First-principles data

HSE06@PBE run on α-germanium(II) selenide, 2D form, 2 layers thick finished: VBM depth below vacuum = 4.81 eV; vs experiment: GeSe (orthorhombic layered, Pnma): ionisation energy 5.48 eV (XPS)
rev-vdW-DF2 run on TiCrTe4 (#12), 2D form, 1 monolayer finished: electronic density of states near the Fermi level (within about 0.2 eV) = 0.413 states/eV per atom, largest local magnetic moment (spin contribution) = 2.649 Bohr magnetons
DFT-PBE run on zinc tin trioxide (ZnSnO3), (001)-oriented slab, slab thickness of about 12 Å finished: electron affinity = 6.36 eV
DFT-PBEsol run on HfZrTiN3 (#156), substitutional vanadium on the Ti site, +3% (0001) epitaxial strain, dopant fraction 1/4 finished: a-axis lattice constant = 3.230 Å, lattice constant c = 7.415 Å, avg. dopant–NN distance (6 neighbors) = 2.201 Å, change in cell volume per atom = -0.626 %
DFT-PBEsol run on brookite (titanium(IV) oxide) finished: a-axis lattice constant = 5.120 Å, unit-cell parameter b = 9.173 Å, lattice constant c = 5.444 Å, calculated density = 4.150 g/cm3, mean nearest-neighbour distance = 1.876 Å, separation of the closest pair of atoms = 1.858 Å; vs experiment: a = 9.19 Å (oP24, on the paper's own axes), density 4.14 g/cm³ (brookite, specific gravity of mineral)
DFT-PBEsol run on MoRuNi (#12) finished: average volume per atom = 13.1 A^3/atom
DFT (LDA) run on delta-AuSn (P63/mmc), (10-10) surface, 15.0 Å film finished: electronic density of states near the Fermi level (within about 0.2 eV) = 0.425 states/eV per atom
DFT-r2SCAN run on In4PAs3 (#160), substitutional C on the As site (site 1 of 3), 1/12 substitution finished: a-axis lattice constant = 4.227 Å, lattice constant c = 41.62 Å, avg. dopant–NN distance (4 neighbors) = 2.239 Å, change in cell volume per atom = -3.360 %
DFT-PBE run on KRbSeBr6 (#119) finished: enthalpy of mixing ΔH_mix from the Fm-3m end members K2SeBr6 and Rb2SeBr6 = 0.580 meV/atom
r2SCAN+D3(BJ) run on Sb3GaSe4Te2 (Cm), sheet, 2 layers finished: mean nearest-neighbour distance = 2.732 Å, vertical distance between the top and bottom atoms = 16.48 Å, mean layer spacing = 9.720 Å
DFT (LDA) run on (10-10) NbSiC2 surface (#186), film 5.5 angstroms in thickness finished: mean nearest-neighbour distance = 1.870 Å, film thickness measured between the outermost atomic centers = 5.101 Å, separation of the closest pair of atoms = 1.804 Å
PBE+D3 run on β-anhydrous magnesium chloride (#164), 2D form, 2 layers thick finished: VBM depth below vacuum = 8.20 eV